| crystal | symmetry | case | functional | result | lab value |
|---|---|---|---|---|---|
| Sr3ZnO4 | Pm-3m | - | MACE-MPA-0+D3(BJ) (machine-learned potential) | volume 15.6 Å³/atom | - |
| HfSn2GeO8 | P2/m | - | PBE | density 7.164 g/cm³; mean distance to the nearest neighbour 2.015 Å; lattice constant a 4.745 Å; lattice constant b 3.168 Å; lattice constant c 9.507 Å; β of the conventional cell 90.49 ° | - |
| Cs4CaCo3F12 | P1 | - | PBE+U | largest spin moment on one atom 2.790 μB | - |
| orthorhombic ordered SnS0.25Se0.5Te0.25 | #25 | - | PBEsol | volume 26.8 Å³/atom | - |
| monoclinic In6P5As | #8 | -1% uniaxial strain parallel to [001] | HSE06@PBE | calculated band gap 1.17 eV | - |
| trigonal ordered MoSSe0.5Te0.5 | #156 | - | HSE03 | calculated band gap 0.71 eV | - |
| rhombohedral ordered ZnS0.5Te0.5 | #160 | biaxial ε∥ = +1.6%, (0001) plane | PBEsol | hole mass (harmonic mean over directions) 0.192 m_e; energy relative to the unstrained cell 3.997 meV/atom; mean in-plane stress, positive in tension 1.804 GPa | - |
| tetragonal Ta2Se8I | #97 | biaxial ε∥ = -0.8%, (001) plane | PBEsol | energy relative to the unstrained cell 0.670 meV/atom; mean in-plane stress, positive in tension -0.533 GPa | - |
| Zn5S4Se | R3m | - | MACE-MPA-0 (machine-learned potential) | volume 20.9 Å³/atom | - |
| HfSe2 | P21/c | +2% biaxial strain in the (100) plane | PBE | calculated smallest direct gap 0.824 eV | unstrained HfSe2 (1T, P-3m1): smallest direct gap = 2.02 eV (reflectivity) |
| rhombohedral Li2Cd2NAs | #160 | P = 5 GPa | PBE | density of states within about 0.2 eV of the Fermi level 0.099 states/eV per atom | - |
| monoclinic Hf2VC3 | #12 | +2% uniaxial strain parallel to [010] | PET-OMAD-S (machine-learned potential) | volume 11.2 Å³/atom | - |
| orthorhombic TiW2NbSi4 | #25 | - | PBEsol | density of states within about 0.2 eV of the Fermi level 0.462 states/eV per atom | - |
| orthorhombic NaSi2N3 | #36 | -1.6% uniaxial strain parallel to [010] | PBEsol | energy relative to the unstrained cell 2.495 meV/atom; uniaxial stress, positive in tension -4.592 GPa | - |
| cubic TiCo2Hg | #225 | - | PET-OMat-S (machine-learned potential) | shear modulus (Hill average) 40.85 GPa; Young's modulus (Hill average) 112.6 GPa; elastic constant C11 187.0 GPa; elastic constant C12 138.8 GPa; elastic constant C44 58.10 GPa; Poisson's ratio (Hill average) 0.379 | - |
| orthorhombic CrSBr | #59 | P = 4 GPa | LDA | net magnetic moment 1.00 μB/atom | CrSBr (orthorhombic layered van der Waals, Pmmn) at ambient pressure: saturation moment per atom = 0.9167 μB (single crystal, in a saturating field, magnetization) |